Calculated properties

1. epsilon-Fe2N-type W$_2$C, -1.2% (10$\bar{1}$0) biaxial strain: DFT-PBEsol cell volume per atom 12.2 Å3/atom
2. Pb$_2$TiSnO$_6$ in I4mm, tetragonal: DFT-r2SCAN harmonic average of the effective mass of holes over crystal directions 0.735 m0
3. ZnGeO$_3$ in R32, rhombohedral, constrained to the ZnSiO$_3$ lattice: vdW-DF-cx calculated smallest valence-to-conduction band gap at the same k-point 2.639 eV
4. CoNiAl2 in P4/mmm, at 3 GPa: rSCAN cell volume per atom 11.3 Å3/atom
5. scheelite-type ZrGeO$_4$, +2.25% strain applied along the [001] axis: rigid-ion Morse (force field) cell volume per atom 10.7 Å3/atom [measured: unstrained ZrGeO4 (I41/a): volume 10.41 Å³/atom (diffraction)]
6. SnO$_2$ in P4$_2$/nmc, tetragonal: GW (G0W0 from PBE) calculated energy band gap 2.00 eV [measured: SnO2 (phase not stated): band gap 3.6 eV (bulk, approximate)]
7. Y$_4$As$_2$Te$_3$ in P$\bar{6}$m2, hexagonal: DFT-PBEsol frequency of the lowest Γ-point optical mode (negative values denote imaginary frequencies) -36.57 1/cm
8. HfSnN$_2$F$_2$ in P$\bar{4}$m2, tetragonal: DFT-PBEsol harmonic average of the effective mass of holes over crystal directions 1.575 m0
9. ordered Mg$_{0.25}$Zn$_{0.75}$Te in Cm, monoclinic: DFT-PBEsol mass density 5.202 g/cm³, mean distance to the closest neighbouring atom 2.644 Å, cell parameter a 16.15 Å, b 4.334 Å, lattice constant c 7.527 Å, β (conventional cell) 117.7 °
10. NbMoN$_2$ in Pmm2, orthorhombic: DFT-PBEsol density of states N(E) averaged over approximately E$_F$ ± 0.2 eV 0.388 states/eV per atom
11. Sn2GeSi5 in Pm, +4.5% biaxial strain in the (100) plane: DFT (LDA) cell volume per atom 24.7 Å3/atom
12. ZrSiO$_4$ in P$\bar{4}$m2, tetragonal, constrained to the ZrTiO$_4$ lattice: DFT-PBE mean distance to the closest neighbouring atom 1.953 Å, average Si-site bond length (4 nearest neighbors) 1.911 Å
13. Ni2CuSn in P3m1, -4.5% biaxial strain in the (0001) plane: DFT-PBE cell parameter a 4.049 Å, lattice constant c 10.90 Å, mass density 9.646 g/cm³, mean distance to the closest neighbouring atom 2.485 Å, min. Sn–1NN distance 2.489 Å, longest Sn bond length in the first coordination shell 3.026 Å
14. Ru$_4$RhCo$_3$ in Pmm2, orthorhombic: SevenNet-l3i5 (machine-learned potential) (remark: without LO-TO splitting) top zone-centre optical mode 297 1/cm
15. ordered Sn$_{0.125}$Ge$_{0.125}$Si$_{0.75}$ in Amm2, orthorhombic, -0.8% strain applied along the [010] axis: DFT-r2SCAN cell volume per atom 21.9 Å3/atom
16. orthorhombic PtSi in Pnma, orthorhombic, uniaxial [001] strain of +1.6%, laterally clamped: DFT-PBE mean distance to the closest neighbouring atom 2.442 Å, min. Si–1NN distance 2.442 Å, longest Si bond length in the first coordination shell 2.900 Å
17. ordered ZnS$_{0.6}$Se$_{0.4}$ in Cm, monoclinic, +1% strain applied along the [001] axis: DFT (LDA) average electron effective mass 0.12 m0
18. ZrSnO$_4$ in Cmmm, orthorhombic: WC calculated energy band gap 2.11 eV
19. Sn2GeSiO8 in Pm, +1.5% biaxial strain in the (001) plane: HSE06@PBE calculated smallest valence-to-conduction band gap at the same k-point 2.754 eV
20. CoRu in P4/mmm, tetragonal: PET-OMat-S (machine-learned potential) elastic constant C$_{44}$ 198.4 GPa, polycrystalline Poisson's ratio ν (Hill average) 0.253, aggregate compressional wave velocity V$_P$ 6.125 km s⁻¹, S-wave velocity of the polycrystalline material 3.521 km s⁻¹, Debye temperature Θ$_D$ from the average sound velocity 506.2 K
21. ordered Hg$_{0.5}$Zn$_{0.5}$S$_{0.5}$Se$_{0.5}$ in R3m, rhombohedral: DFT-PBEsol mass density 6.555 g/cm³, mean distance to the closest neighbouring atom 2.405 Å, cell parameter a 4.072 Å, average Hg-site bond length (4 nearest neighbors) 2.559 Å
22. orthorhombic BaTiO$_3$, uniaxial [100] strain of +4.5%, laterally clamped: rigid-ion Morse (force field) (remark: doubtful) strain energy 16.01 meV atom⁻¹, uniaxial tensile stress (negative in compression) 8.250 GPa
23. HfSnS$_2$Se$_2$, two-dimensional crystal, +3% in-plane uniaxial strain perpendicular to the shortest lattice vector, other dimensions fixed: DFT-HSE06 calculated energy band gap 0.29 eV
24. HfZrO4 in P-4m2: PW91 average electron effective mass 0.86 m0
25. WMoTiSi3 in Amm2: MACE-MPA-0 (machine-learned potential) G$_{VRH}$ 110.5 GPa, aggregate Young's modulus Y (VRH) 283.8 GPa, polycrystalline Poisson's ratio ν (Hill average) 0.284, aggregate compressional wave velocity V$_P$ 6.759 km s⁻¹, S-wave velocity of the polycrystalline material 3.711 km s⁻¹, Debye temperature Θ$_D$ from the average sound velocity 508.5 K
26. TiO2 in Pnma, +1% biaxial strain in the (010) plane: DFT-PBE cell parameter a 6.040 Å, b 3.743 Å, lattice constant c 9.156 Å, mass density 2.563 g/cm³, mean distance to the closest neighbouring atom 1.847 Å, min. Ti–1NN distance 1.796 Å [measured: unstrained TiO2 (phase not stated): density 4.24 g/cm³ (ceramic, true density)]
27. NbMoS$_4$ in P$\bar{6}$m2, hexagonal, +4.5% (0001) biaxial strain: DFT-PBE density of states N(E) averaged over approximately E$_F$ ± 0.2 eV 0.490 states/eV per atom
28. LaYAl$_2$O$_6$ in P4/mmm, tetragonal, shear strain of +0.75% between the [110] and [001] directions: DFT-PBE (remark: doubtful) harmonic average of the effective mass of holes over crystal directions 0.830 m0
29. MnFeBr$_6$ in R3, rhombohedral, +1.2% (0001) biaxial strain: rev-vdW-DF2 cell volume per atom 26.9 Å3/atom
30. ordered HgSe$_{0.5}$Te$_{0.5}$ in P3m1, trigonal: SevenNet-0 (machine-learned potential) cell volume per atom 34.0 Å3/atom
31. ordered W$_{0.5}$Mo$_{0.5}$O$_3$ in Cmcm, orthorhombic, Cmcm ordering, 100% unlike pairs: DFT-PBE mass density 5.397 g/cm³, cell parameter a 7.577 Å, b 8.103 Å, lattice constant c 7.533 Å
32. TaCu$_5$ in R$\bar{3}$c, rhombohedral: DFT-PBE formation enthalpy 0.14 eV/atom